DFT results

compound	space group	case	method	remark	result	experiment
Ba1 O6 Sb1 Sr1 V1	Pm	-	GGA-PBE	-	mean separation ⟨d⟩ between barium and its 7 closest neighbors 2.731 Å; mean separation ⟨d⟩ between strontium and its 7 closest neighbors 2.696 Å	-
Ga1 In3 Se4	P3m1	-	MACE-MPA-0+D3(BJ) (machine-learned potential)	-	cell volume per atom 28.9 Å3/atom	-
Al3 Ga3 In2 N8	P-4	-	GGA-PBE	doubtful	hole effective mass (harmonic mean over directions) 1.345 m_0	-
Ga3Al2Sb5	I-4m2	(100) surface, 8.8 Å film	GGA-PBE	-	computed minimum vertical band gap 0.590 eV	Al0.4Ga0.6Sb (alloy, F-43m): band gap 1.16 eV (300 K, cast ingot, p-type 8.6e17 to 2.8e18 cm-3, optical)
As3 In5 P2	Imm2	-	PET-OMat-S (machine-learned potential)	-	bulk modulus B 52 GPa	-
Co1 S2	Pa-3	-	GGA-PBEsol	-	D(E) averaged from about 0.4 eV below to about 0.4 eV above EF 0.576 states/eV per atom; spin polarization near the Fermi level 23.23 %; maximum spin magnetic moment on a single atom 0.705 μ_B	ordered moment 0.882 μB (pyrite type, single crystal, for Co, 20 K, unpolarised neutron diffraction)
In2NP	P3m1	neutral Li interstitial, 36-atom cell	LDA	-	D(E) averaged from about 0.4 eV below to about 0.4 eV above EF 0.094 states/eV per atom	-
Li2HOI	Pnma	(001) surface, 13.0 Å film	PBE+D4	-	ionization potential (IP) 5.80 eV	-
Cd2 Mg1 Se3 (10-10)	P6_3mc	3.8-Å-thick slab	revPBE	-	computed minimum vertical band gap 2.268 eV	-
Mo3 Nb1 Se5 Te3	P3m1	-	LDA	-	D(E) averaged from about 0.4 eV below to about 0.4 eV above EF 0.260 states/eV per atom; maximum spin magnetic moment on a single atom 0.000 μ_B	-
delafossite CuScO2	R-3m	neutral O vacancy, 28-atom cell, from the pure elements	SevenNet-0 (machine-learned potential)	-	ΔEf 4.97 eV	-
Al1 Ga1 N2	P3m1	V_Ga^{0}, 36-atom supercell	LDA	doubtful: the moment doesn't fit the electron count, so bands are partly filled on this k-mesh	net spin magnetisation per cell 1.223 μ_B; maximum spin magnetic moment on a single atom 0.360 μ_B	-
Ge1 O4 Sn1	P2_1/c	-	GGA-PBE	-	cell volume per atom 11.1 Å3/atom	-
S1 Se7 Si3 Sn1	P1	-	r2SCAN+D3(BJ)	-	computed E_gap 2.27 eV	-
Cd4 S2 Se3 Zn1	Imm2	-	GGA-PBEsol	-	electron effective mass 0.08 m_0	-
Mo3C2P	R32	neutral C vacancy, 24-atom cell	GGA-PBEsol	-	D(E) averaged from about 0.4 eV below to about 0.4 eV above EF 0.467 states/eV per atom	-
Fe3 Ge6 Hf1 Mn3	P2	-	GGA-PBEsol	-	ΔEf -0.34 eV atom⁻¹	-
Ba2 Ca3 Hg4 Sr1	Pm	-	GGA-PBE	doubtful: it relaxed to a cell whose proportions differ from the given one's by over 8%	D(E) averaged from about 0.4 eV below to about 0.4 eV above EF 0.902 states/eV per atom; enthalpy of mixing ΔH_mix from the Amm2 end members Sr3Ca3Hg4 and Ba3Ca3Hg4 4.598 meV atom⁻¹	-
O4 Ta1 V1	Cmmm	-	r²SCAN	-	D(E) averaged from about 0.2 eV below to about 0.2 eV above EF 0.378 states/eV per atom; spin polarization near the Fermi level 99.88 %; maximum spin magnetic moment on a single atom 1.790 μ_B	-
N2 Sn1 Sr1	P4/nmm	-	mBJ	-	computed widest band gap in the vicinity of the Fermi level 1.523 eV; computed HOMO-LUMO energy gap ΔEHL 1.523 eV	-
BiSbSeTe2	R3m	-	PBE+D3	-	minimum optical phonon frequency ω_min at the Γ point (imaginary modes negative) 48.12 cm⁻¹	-
β-WB (001)	-	10.9-Å-thick slab	r²SCAN	doubtful: it includes the strain energy of another functional's geometry	E_surf 3.56 J/m2	-
orthorhombic tridymite (SiO2)	C222_1	(110)-oriented surface, 13.2-Å-thick slab	HSE06@PBE	-	computed E_gap 3.50 eV	bulk SiO2 (phase not stated): band gap 9.0 eV (300 K)
MnBi2Te4	R-3m	-	vdW-DF	-	maximum spin magnetic moment on a single atom 4.317 μ_B	ordered moment 4.04 μB (for Mn, 10 K, neutron powder diffraction)
InAl3P4	P3m1	(11-20) surface, 9.9 Å film	HSE06@PBE	-	electron affinity (EA) 3.64 eV	-
Ag	Fm-3m	(110) surface, 5.7 Å film	LDA	-	computed E_gap 0.00 eV	bulk Ag (Fm-3m): band gap 0 eV (a metal, no gap)
GeSi3	R3m	C substituting for Ge (site 2 of 4), 1 in 12	GGA-PBEsol	-	unit-cell parameter a 3.852 Å; lattice parameter c 75.42 Å; average distance from the dopant site to its 4 nearest neighbors 1.999 Å; change in cell volume per atom -2.788 %	-
Se2 Sn1 Zn1	R3m	isolated sheet, 1-layer	SevenNet-0+D3(BJ) (machine-learned potential)	-	energy of cleavage 0.34 J/m2	-
Ge2 Si3	Imm2	Sb_Ge (site 2 of 4), 1 out of 12	GGA-PBEsol	doubtful	ΔE_sub 0.89 eV	-
Co1 Si1 Ti1	P31m	V_Si^{0} (next to 3 Co and 6 Ti), 27-atom supercell	SCAN	-	D(E) averaged from about 0.4 eV below to about 0.4 eV above EF 0.590 states/eV per atom	-
Bi2 Ge1 Te4	R3m	isolated sheet, 2-layer slab	r2SCAN+rVV10	doubtful: the k-points may have missed a band edge, or a crossing of bands	ionization potential (IP) 4.26 eV	-
Al1 Ga1 In4 N6	Cm	-	r²SCAN	-	hole effective mass (harmonic mean over directions) 0.324 m_0; enthalpy of mixing ΔH_mix from the P31m end members Ga5AlN6 and In5AlN6 -2.246 meV atom⁻¹	-